At the WC level, hexagonal VB2 shows a calculated band gap of 0.00 eV. In experiments on it, the band gap is 0 eV (a metal, no gap).

According to RPBE, AgNiAl3 (P3m1) has a DOS near E_F (about ±0.2 eV) of 0.197 states/eV per atom.

According to PET-OMat-S (machine-learned potential), Zr3CN (#160) (remark: doubtful: the cell is unstable against strain in DFT) has a compression modulus of 162 GPa.

At the mBJ level, zinc-blende ZnSe (biaxial ε_∥ = +2.25%, (001) plane) shows a hole eff. mass (directional harmonic avg.) of 0.396 m_0. In experiments on unstrained ZnSe (zincblende, F-43m), the hole mass is 0.6 m_e.